DFT results

| compound | symmetry | system | theory | result | experiment |
|---|---|---|---|---|---|
| Al2In4PAs5 | P3m1 | - | HSEsol | theoretical min. direct gap 1.023 eV | - |
| AlBa2GeP | P21/m | - | HSE06 | theoretical min. direct gap 0.868 eV | - |
| ScBi2S4I | C2/m | - | PBEsol | theoretical min. direct gap 1.537 eV | - |
| Se | C2/c | - | HSE06+D3(BJ) | theoretical min. direct gap 1.822 eV | Se (P3221): smallest direct gap = 1.95 eV (at an unstated temperature) |
| HgAu2SiSeTe3 | P1 | - | HSE06 | theoretical min. direct gap 0.675 eV | - |
| NiBaCl6 | R-3m | external pressure of 1 GPa | M06-SX | theoretical min. direct gap 1.451 eV; median optical transition energy 3.645 eV | - |
| TiSrO3 | I4/m | biaxially strained by +1% in the (001) plane | PBEsol | theoretical min. direct gap 3.019 eV | unstrained TiSrO3 (cubic perovskite): smallest direct gap = 3.75 eV (Γ-Γ) |
| ordered Sr2Zn0.5Cd0.5Si2OS6 | P-4 | - | HSE06 | theoretical min. direct gap 4.503 eV; harmonic mean of the directional hole effective masses 1.285 m_0 | - |